- Sr4Ti4O11 in Amm2: r2SCAN (remark: the magnetic order is undecided) largest atomic moment 0.24 μB, magnetisation 0.09 T, size of the spin polarisation at Fermi level 62 %, lead of parallel spins over the best other order 0.0 meV per magnetic atom
- Ba7Ru2O12 in P21212: r2SCAN largest atomic moment 1.60 μB, magnetisation 0.00 T, lead of parallel spins over the best other order -5 meV per magnetic atom
- NiTe₂ (nickel ditelluride) in Pa-3: r2SCAN largest atomic moment 0.84 μB, magnetisation 0.00 T, size of the spin polarisation at Fermi level 0.00 %, lead of parallel spins over the best other order -31.2 meV per magnetic atom
- CuO (cupric oxide) in P4₂/mmc: r2SCAN+U largest atomic moment 0.64 μB, magnetisation 0.00 T, lead of parallel spins over the best other order -25 meV per magnetic atom; vs experiment: CuO (C2/c): ordered moment 0.64 μB (for Cu)
- PtVO₄ in C2/m: r2SCAN+U (remark: the magnetic order is undecided) largest atomic moment 0.79 μB, magnetisation 0.00 T, lead of parallel spins over the best other order 0.0 meV per magnetic atom
- AgPb₂Cu₂(AsO₄)₃ in I4₁/a: r2SCAN (remark: the magnetic order is undecided) largest atomic moment 0.70 μB, magnetisation 0.09 T, lead of parallel spins over the best other order 1 meV per magnetic atom
- Ti₁₆O₃₁ in Amm2: r2SCAN+U largest atomic moment 0.33 μB, magnetisation 0.00 T, lead of parallel spins over the best other order -1 meV per magnetic atom
- FeF4 in I41/a: HSE06 largest atomic moment 3.13 μB, magnetisation 0.00 T, lead of parallel spins over the best other order -16 meV per magnetic atom
- FeNi3 in P63/mmc: r2SCAN largest atomic moment 3.17 μB, magnetisation 1.41 T, size of the spin polarisation at Fermi level 60 %, lead of parallel spins over the best other order 87 meV per magnetic atom; vs experiment: FeNi3 (Pm-3m): saturation magnetisation 1.21 T (aged for maximum atomic ordering, approximate value); FeNi3 (phase not stated): ordered moment 2.97 μB (for Fe, ordered alloy, order about 0.9 assumed, neutron diffraction)
- CsRb₃Ir₄Ta₄O₂₄ in C2: r2SCAN largest atomic moment 1.06 μB, magnetisation 0.00 T, lead of parallel spins over the best other order -5 meV per magnetic atom
- ScC (scandium monocarbide) in Pmmn: r2SCAN largest atomic moment 0.04 μB, magnetisation 0.03 T, size of the spin polarisation at Fermi level 2 %
- MgHfCo4 in F-43m: r2SCAN largest atomic moment 1.64 μB, magnetisation 0.79 T, size of the spin polarisation at Fermi level 61 %, lead of parallel spins over the best other order 62 meV per magnetic atom
- MoBO₃ in P6₃/m: r2SCAN+U largest atomic moment 1.76 μB, magnetisation 0.00 T, lead of parallel spins over the best other order -145 meV per magnetic atom
- Ni₂TeS₃ in P2₁: r2SCAN+rVV10 largest atomic moment 1.24 μB, magnetisation 0.01 T, size of the spin polarisation at Fermi level 1 %
- PrFeO₄ in P2₁/c: r2SCANh (remark: 4f moments left out) largest atomic moment 2.32 μB, magnetisation 0.00 T, lead of parallel spins over the best other order -21 meV per magnetic atom
- CaCo₂As₂ in I4/mmm: r2SCAN largest atomic moment 0.86 μB, magnetisation 0.24 T, size of the spin polarisation at Fermi level 16 %, lead of parallel spins over the best other order 9 meV per magnetic atom; vs experiment: ordered moment 0.37 μB (for Co, 10 K, saturation magnetisation)
- FeNiB₂ in Pmc2₁: r2SCAN largest atomic moment 1.82 μB, magnetisation 0.00 T, size of the spin polarisation at Fermi level 0.00 %, lead of parallel spins over the best other order -23 meV per magnetic atom
- Fe₈Al in I4/mmm: r2SCAN largest atomic moment 2.77 μB, magnetisation 2.24 T, size of the spin polarisation at Fermi level 47 %, lead of parallel spins over the best other order 218 meV per magnetic atom
- FeRuSi₂ in P2₁: r2SCAN largest atomic moment 2.03 μB, magnetisation 0.00 T, lead of parallel spins over the best other order -7 meV per magnetic atom
- MgTc(BO₃)₂ in R-3: r2SCANh (remark: the magnetic order is undecided) largest atomic moment 1.82 μB, magnetisation 0.00 T, lead of parallel spins over the best other order -1 meV per magnetic atom
- Sm₄Cu₃MoO₁₂ in P2₁/m: r2SCAN+U (remark: 4f moments left out) largest atomic moment 0.65 μB, magnetisation 0.00 T, lead of parallel spins over the best other order -30 meV per magnetic atom
- V₆O₁₃ (hexavanadium tridecaoxide) in C2/m: r2SCAN+U largest atomic moment 0.80 μB, magnetisation 0.21 T, size of the spin polarisation at Fermi level 100 %, lead of parallel spins over the best other order 5 meV per magnetic atom
- NiAs-type chromium monotelluride in P6₃/mmc: r2SCAN largest atomic moment 3.86 μB, magnetisation 0.98 T, size of the spin polarisation at Fermi level 100 %, lead of parallel spins over the best other order 90 meV per magnetic atom; vs experiment: ordered moment 2.45 μB (NiAs type, for Cr), saturation magnetisation 0.31 T (hexagonal pyrrhotite structure, 298 K)
- FePd (iron palladium) in I4₁/amd: r2SCAN largest atomic moment 3.28 μB, magnetisation 1.49 T, size of the spin polarisation at Fermi level 75 %, lead of parallel spins over the best other order 83 meV per magnetic atom; vs experiment: FePd (P4/mmm): saturation magnetisation 1.382 T; FePd (P4/mmm): ordered moment 2.9 μB (for Fe, neutron diffraction)